Within PBEsol, W7Mo (P-4m2) (under uniaxial strain of -1% in the [110] direction) is found to have a volume of 15.9 Å³/atom.
Pb2STe (P4/nmm) (under an applied pressure of 1.5 GPa) was studied in PBEsol, where its volume equals 28.7 Å³/atom.
Within PBEsol, Li5AgCl6 (P-3m1) (under uniaxial strain of -1.5% in the [1-100] direction) is found to have a volume of 16.8 Å³/atom.
Pb2ZnH6 (I4/mmm) was studied in PET-MAD-S 1.6 (machine-learned potential), where its volume equals 11.4 Å³/atom.
Experiment gives unstrained ScN (Fm-3m) a volume of 10.94 Å³/atom (diffraction). B1 scandium(III) nitride (biaxially strained by -3% in the (001) plane) was studied in TPSS, where its volume equals 11.0 Å³/atom.
In2AlN2As (Imm2) was studied in MACE-MPA-0 (machine-learned potential), where its volume equals 17.5 Å³/atom.
Experimentally, unstrained Cs2O (R-3m) has a volume of 33.10 Å³/atom (diffraction). Within PBEsol, anti-CdCl2-type dicesium oxide (R-3m) (biaxially strained by +2.4% in the (0001) plane) (remark: doubtful: two programs disagree under PBEsol) is found to have a volume of 34.8 Å³/atom.
As measured, TaB2 (P6/mmm) has a volume of 8.81 Å³/atom (diffraction). AlB2-type tantalum diboride was studied in LAK, where its volume equals 9.3 Å³/atom.
Within PBEsol, In2GaAs3 (I-4m2) (biaxially strained by +2.4% in the (001) plane) is found to have a volume of 26.9 Å³/atom.
Within PBE, ZrTa2W3C6 (Cm) (under uniaxial strain of +0.8% in the [010] direction) is found to have a volume of 11.2 Å³/atom.
PbBi6Se10 (R-3m) was studied in PET-OMat-S+D3(BJ) (machine-learned potential), where its volume equals 28.3 Å³/atom.
Within vdW-DF-cx, CdZnSb4 (F222) is found to have a volume of 29.8 Å³/atom.
Within PBEsol, TaAg (P4/nmm) is found to have a volume of 17.3 Å³/atom.
InGa5N6 (R3) (biaxially strained by +1.6% in the (11-20) plane) was studied in GFN1-xTB (tight binding), where its volume equals 13.8 Å³/atom.
Within PBE+D3(BJ), MgInAlO4 (R3m) is found to have a volume of 11.3 Å³/atom.
In2AlSb3 (I-4m2) was studied in PBE, where its volume equals 34.3 Å³/atom.
CuCdGe2O6 (R3) was studied in LDA (remark: doubtful), where its volume equals 10.4 Å³/atom.
Within PBE, WGeSi (I4mm) (biaxially strained by +2% in the (001) plane) is found to have a volume of 15.0 Å³/atom.
MoRu4 (P-6m2) (-1% biaxial strain in the (0001) plane) was studied in PBEsol, where its volume equals 13.5 Å³/atom.
Within LDA, ZrTiN2 (Cm) is found to have a volume of 10.4 Å³/atom.
In the lab, ZrO2 (P42/nmc) shows a volume of 11.13 Å³/atom (diffraction). Within r2SCAN, tetragonal zirconium(IV) oxide is found to have a volume of 11.3 Å³/atom.
AlGa3O6 (R3) was studied in PET-OMat-S (machine-learned potential), where its volume equals 9.7 Å³/atom.
As measured, ZnGeN2 (Pna21) has a volume of 11.40 Å³/atom (diffraction). ZnGeN2 (zinc germanium dinitride) (P-6m2) was studied in LDA, where its volume equals 12.3 Å³/atom.
ScCdInO4 (R3m) (biaxially strained by -3% in the (11-20) plane) was studied in PBEsol, where its volume equals 13.5 Å³/atom.